DFT (r2SCAN) gives GaAlP2O8 in C2 a net moment of 0.00 μB/atom.

r²SCAN+U gives the manganese orthotitanate (100) surface in P4322 a surface energy of 1.24 J/m2.

DFT (r2SCAN) gives Tc2Mg5 in I4/mmm a calculated band gap of 0.00 eV.

DFT (r2SCAN) gives Al4Ga2O9 in C2/m a density of 4.48 g/cm³, an energy above competing phases of 12 meV/atom and a cohesive energy of 5.92 eV/atom.

DFT (r2SCAN) gives sodium tetrachlorobismuthate in P2/c a net moment of 0.00 μB/atom.

hybrid DFT (HSE06) gives Ga5As3Te3 in Pmm2 an energy of formation of -0.42 eV/atom.

hybrid DFT (HSE06) predicts that Cu2ZnGeTe2S2 in C2 has an energy of formation of -0.39 eV/atom.

hybrid DFT (HSE06) gives zirconium nitride chloride in R-3m a calculated least direct gap of 3.17 eV. In the lab, ZrNCl (R-3m) shows a smallest direct gap of 3.4 eV (at an unstated temperature, by optical absorption).